RuZnGaAl in F-43m | DFT-r2SCAN | energy of formation: -0.1 eV per atom
Sr6Ag3AlSn2 in C2, -1% uniaxial strain along [001] | MS1 | density of states within about 0.4 eV of the Fermi level: 0.660 states/eV per atom
In3Sb2 in P-3m1, no. 164 | DFT-PBEsol | volume: 30 Å³ per atom
RbK2LaBr6 in R3, no. 146, under biaxial strain of +1% in the (0001) plane | DFT-r2SCAN | static permittivity: 5
SrCu3Si2 in P6/mmm, no. 191, lattice parameters set to SrPt3Si2 values | vdW-DF2 | density of states within about 0.2 eV of the Fermi level: 0.521 states/eV per atom
Be3Zn3S2Se4 in Cm, no. 8 | HSE12s | calculated band gap: 3.6 eV
V5RuSi2 in P-4m2, no. 115 | DFT-HSE06 | calculated band gap: 0.0 eV
Ba2Ca4HfO8 in I4/mmm, no. 139 | DFT (LDA) | calculated band gap: 2.6 eV
Ta3Cu in P4/mmm, no. 123 | DFT-HSE06 | volume: 17 Å³ per atom
LiZrNO in Pmmn, no. 59 | DFT-HSE06 | calculated band gap: 2.9 eV
Ni2PdIn in P4/mmm, no. 123 | SCAN (remark: doubtful) | mean Fermi velocity: 3.223 10⁵ m/s
LaAu2Zn3 in P6/mmm | SevenNet-l3i5 (machine-learned potential) | lowest optical phonon at the zone centre (negative if imaginary): 52.38 cm⁻¹
ScAgCuAl in F-43m, no. 216 | DFT-HSE06 | lowest optical phonon at the zone centre (negative if imaginary): 104.5 cm⁻¹
FePdCu2 in P4mm, no. 99, uniaxial strain ∥ [100]: +2% | WC | density of states within about 0.2 eV of the Fermi level: 0.608 states/eV per atom | mean Fermi velocity: 4.117 10⁵ m/s | spin polarisation near the Fermi level: -48.59 % | largest spin moment on one atom: 2.865 μB
Ti5Ir in Cmmm | optB86b-vdW | density of states within about 0.2 eV of the Fermi level: 1.396 states/eV per atom
monoclinic NiP2 | DFT-HSE06 | calculated smallest direct gap: 1.530 eV [observed: optical gap 0.73 eV (298 K)]
Mo2Ag2Cu in I4mm, +0.8% uniaxial strain along [001] | DFT-r2SCAN | lowest optical phonon at the zone centre (negative if imaginary): 75.93 cm⁻¹
NaCuZnSnSe4 in I-4, no. 82 | DFT-r2SCAN | volume: 26 Å³ per atom
CsI3 in R-3m, no. 166 | DFT (LDA) | volume: 42 Å³ per atom [observed: CsI3 (Pnma): volume 47.45 Å³/atom (diffraction)]
Be3ZnSe4 in P-43m, no. 215, at 5 GPa | DFT-r2SCAN | volume: 17 Å³ per atom
TaNi5 in P-62m, no. 189, uniaxially strained by -4.5% along [0001], zero transverse strain | EAM (force field) | lowest optical phonon at the zone centre (negative if imaginary): 150.7 cm⁻¹
ZnGaAsS in R3m, no. 160 | DFT-PBEsol (remark: without LO-TO splitting) | top optical phonon: 306 cm⁻¹
CaMg2Cd2 in I4/mmm | TM | energy of formation: -0.1 eV per atom
SnSiGe2 in Pmn21 | PET-OMat-S (machine-learned potential) | highest zone-centre vibration of the computed cell: 365.7 cm⁻¹ | energy of mixing from SnGe and SiGe in the Pmna structure: 36.54 meV/atom
Ba4Li3AgAs4 in Imm2, no. 44, lattice parameters set to Ba4Li3AgP4 values | DFT-PBEsol (remark: doubtful) | mean electronic relative permittivity: 10.75 | long-wavelength refractive index (mean over directions): 3.279
Ba3Hf2O7 in I4/mmm, no. 139, under biaxial strain of -1.5% in the (100) plane | B3PW91 | calculated smallest direct gap: 5.529 eV
RbK2LaCl6 in R3, no. 146, uniaxial strain ∥ [0001]: +3% | DFT-PBEsol | calculated band gap: 4.8 eV
Te4O4SeS3 in Cm, no. 8 | HSE06+D3(BJ) | energy of formation: -0.5 eV per atom
Cd4Hg3S6Se in R3m | PET-MAD-S 1.6+D3(BJ) (machine-learned potential) | lowest optical phonon at the zone centre (negative if imaginary): 14.20 cm⁻¹
η-Ti3N2, at 20 GPa | MACE-MPA-0 (machine-learned potential) (remark: without LO-TO splitting) | top optical phonon: 609 cm⁻¹
TaNb5 in Cmmm, no. 65 | HISS | elastic Debye temperature: 246.9 K
TaNb2S2Se4 in P3m1, no. 156 | HISS+SOC | density of states within about 0.2 eV of the Fermi level: 0.501 states/eV per atom